Calculated properties

[r2SCAN+SOC] AgLa5Sn2 (I4/mmm, No. 139), neutral La on the Sn site (La_{Sn}), 32-site supercell: density of states within about 0.4 eV of the Fermi energy = 1.073 states/eV per atom
[rev-vdW-DF2] MgPt2In (I4/mmm): density of states within about 0.4 eV of the Fermi energy = 0.300 states/eV per atom
[hybrid DFT (HSE06)] AsMo2P (P-6m2, No. 187): density of states within about 0.4 eV of the Fermi energy = 0.349 states/eV per atom
[DFT (r2SCAN)] V2WMoS8 (P3m1): density of states within about 0.4 eV of the Fermi energy = 0.154 states/eV per atom, degree of spin polarisation around E_F = -52.34 %, largest on-site spin moment = 0.945 μB
[hybrid DFT (HSE06)] B2 PdCu (Pm-3m), Mo substituting for Cu, 1 in 16 (remark: doubtful: a missing or small moment may come from starting with too little spin, or none): density of states within about 0.4 eV of the Fermi energy = 0.268 states/eV per atom
[vdW-DF2] Ni6Cu4Sn3Bi (Cm), Ga substituting for Sn (8-fold site), 1 in 9: density of states within about 0.4 eV of the Fermi energy = 0.525 states/eV per atom
[DFT-PBEsol] CrPPd5 (P4/mmm, No. 123), neutral P monovacancy (V_{P}), 28-site supercell: density of states within about 0.4 eV of the Fermi energy = 0.846 states/eV per atom, degree of spin polarisation around E_F = 54.98 %, total spin magnetic moment of the cell = 11.58 μB, largest on-site spin moment = 2.911 μB
[WC] C5Ti3V2 (C2/m, No. 12): density of states within about 0.4 eV of the Fermi energy = 0.344 states/eV per atom
[hybrid DFT (HSE06)] Ag3CuIn (Pnma, No. 62): density of states within about 0.4 eV of the Fermi energy = 0.230 states/eV per atom
[DFT (r2SCAN)] MoTe4Ti (P-6m2, No. 187), neutral Li interstitial defect (Li_{i}), 24-site supercell: density of states within about 0.4 eV of the Fermi energy = 0.370 states/eV per atom
[DFT-PBEsol] AuIn8La2 (P4/mmm, No. 123), Sr incorporated on the La sublattice (Sr_{La}), site fraction 1/8: density of states within about 0.4 eV of the Fermi energy = 0.445 states/eV per atom
[DFT (LDA)] AsP5Y6 (C2/m, No. 12), neutral P monovacancy (V_{P}) (site 1 of 3), 36-site supercell: density of states within about 0.4 eV of the Fermi energy = 0.215 states/eV per atom
[DFT-PBEsol] HfN4TaZr2 (P3m1, No. 156), neutral Zr monovacancy (V_{Zr}) (site 1 of 2), 32-site supercell: density of states within about 0.4 eV of the Fermi energy = 0.236 states/eV per atom
[hybrid DFT (HSE06)] Co (Fm-3m): density of states within about 0.4 eV of the Fermi energy = 0.424 states/eV per atom, degree of spin polarisation around E_F = -60.65 %, largest on-site spin moment = 1.968 μB; vs lab value: Co (cubic close-packed (fcc), nanocrystalline, Fm-3m): ordered moment 1.8 μB (film, 21.6 nm, for Co, 300 K, SQUID magnetometry)
[DFT (r2SCAN)] Ir5Ta (Cmmm, No. 65): density of states within about 0.4 eV of the Fermi energy = 0.641 states/eV per atom
[DFT (r2SCAN)] FePdSc2 (P4/mmm, No. 123): density of states within about 0.4 eV of the Fermi energy = 0.328 states/eV per atom
[N12] Cu5Ni6Ta (P2/m, No. 10), neutral Ta on the Cu site (Ta_{Cu}) (next to 3 Cu, 8 Ni and 1 Ta), 24-site supercell: density of states within about 0.4 eV of the Fermi energy = 0.516 states/eV per atom
[HSE12] HfZr3Sb2As2 (P3m1): density of states within about 0.4 eV of the Fermi energy = 0.218 states/eV per atom
[hybrid DFT (HSE06)] Pb2FeNbO6 (Amm2), neutral O interstitial, 30-atom cell (remark: not the ground state; doubtful: the run may have ended in a false, metastable or unconverged electronic or spin state): density of states within about 0.4 eV of the Fermi energy = 0.180 states/eV per atom, degree of spin polarisation around E_F = 21.23 %, total spin magnetic moment of the cell = 13.44 μB, largest on-site spin moment = 3.861 μB
[mBEEF] MgInAl (P4/nmm), neutral In vacancy, 54-atom cell (remark: doubtful): density of states within about 0.4 eV of the Fermi energy = 0.450 states/eV per atom
[DFT-PBEsol] Ir2PdZn4 (I4/mmm, No. 139), Ag incorporated on the Pd sublattice (Ag_{Pd}), site fraction 1/4: density of states within about 0.4 eV of the Fermi energy = 0.280 states/eV per atom
[SOGGA11] CaZn (Cmcm, No. 63): density of states within about 0.4 eV of the Fermi energy = 0.779 states/eV per atom
[r2SCAN+rVV10] Zr2NbMoS8 (Imm2): density of states within about 0.4 eV of the Fermi energy = 0.287 states/eV per atom
[SG4] AlBi2Se4 (Pbam, No. 55): density of states within about 0.4 eV of the Fermi energy = 0.348 states/eV per atom
[r2SCAN+SOC] Ga3N2Sc7 (Cmmm, No. 65), neutral Ga on the N site (Ga_{N}), 24-site supercell: density of states within about 0.4 eV of the Fermi energy = 0.581 states/eV per atom
[r2SCAN+rVV10] PdZn2Zr3 (P4/mmm, No. 123): density of states within about 0.4 eV of the Fermi energy = 0.728 states/eV per atom
[vdW-DF2] AgAl4 (I4/mmm, No. 139), Pd incorporated on the Ag sublattice (Pd_{Ag}), site fraction 1/5 (remark: doubtful): density of states within about 0.4 eV of the Fermi energy = 0.359 states/eV per atom
[rVV10] Mo2S8SnW (P3m1, No. 156), neutral S monovacancy (V_{S}) (site 3 of 8), 36-site supercell (remark: doubtful: the cells may differ in a second way, such as a distortion that only some of them made, so their differences needn't come from the stated change): density of states within about 0.4 eV of the Fermi energy = 0.059 states/eV per atom
[r2SCAN+SOC] LiCd3Ti4Al4Ga4 (Fmm2): density of states within about 0.4 eV of the Fermi energy = 0.347 states/eV per atom
[r2SCAN+rVV10] Ni2Si2Ti (I4/mmm, No. 139), neutral Ni monovacancy (V_{Ni}), 25-site supercell: density of states within about 0.4 eV of the Fermi energy = 0.600 states/eV per atom
[hybrid DFT (HSE06)] Rh4Si3Sr (P4/mmm, No. 123), neutral interstitial Si (Si_{i}), 32-site supercell: density of states within about 0.4 eV of the Fermi energy = 0.272 states/eV per atom
[DFT (r2SCAN)] GeLaSeY (R3m, No. 160), Si incorporated on the Ge sublattice (Si_{Ge}), site fraction 1/7 (remark: doubtful: the average over energy may be far from the value at the Fermi level itself, and can even change the other way): density of states within about 0.4 eV of the Fermi energy = 0.266 states/eV per atom